Sc2InAl2N5 (space group R-3m), +2% uniaxial strain along [0001] by PBEsol → minimum optical phonon frequency ω_min at the Γ point (imaginary modes negative) 104.4 1/cm
B2 CoGa (space group Pm-3m) by r2SCAN → second-order elastic constant C44 124.3 GPa, ν (Hill average) 0.320, aggregate compressional wave velocity V_P 5.803 km/s, transverse wave speed c_T in a polycrystalline solid 2.988 km/s, Debye temperature from elastic constants 441.3 K
Nd3CoGaS7 (space group P63, no. 173) by PBE → unit cell dimension a 9.825 Å, lattice constant c 6.245 Å; vs experiment: a = 9.82 Å (powder XRD)
Hf2Zr3NbN6 (space group P3m1, no. 156) by r2SCAN (remark: doubtful: it includes the strain energy of another functional's geometry) → formation energy per atom -1.77 eV atom⁻¹
InGaSb2 (space group P3m1), -1.5% uniaxial strain along [0001] by HSE06 (remark: doubtful: the k-points may have missed a band edge, or a crossing of bands) → theoretical minimum direct energy gap 0.188 eV; vs experiment: unstrained Ga0.5In0.5Sb (alloy, F-43m): band gap = 0.43 eV
Fe2PtNi9 (space group P4/mmm, no. 123), +2% uniaxial strain along [100] by LDA → density of states N(E) averaged over approximately E_F ± 0.4 eV 1.142 states/eV per atom, spin polarisation near the Fermi level -50.87 %, largest on-site spin moment 2.781 Bohr magnetons
MnNiAgGe (space group F-43m, no. 216) by PBEsol → theoretical electronic band gap 0.00 eV
ordered Cd0.5Zn0.5S0.5Se0.5 (space group Pmm2, no. 25) by PBEsol → minimum optical phonon frequency ω_min at the Γ point (imaginary modes negative) 59.48 1/cm
MoReS2Se2 (space group P-6m2, no. 187), -0.75% uniaxial strain along [11-20] by optB88-vdW → V/N 19.2 Å^3/atom
FeBrCl (space group P4/nmm, no. 129) by WC → net magnetic moment μ 1.33 μB per atom
CaIr2As2 (space group I4/mmm, no. 139) by PBEsol → V/N 18.7 Å^3/atom
copper(I) gallium oxide (CuGaO2) (space group R3m, no. 160), +0.5% uniaxial strain along [1-100] by MACE-MPA-0 (machine-learned potential) → strain-induced change in total energy 0.088 meV per atom, σ (uniaxial, tension positive) 0.450 GPa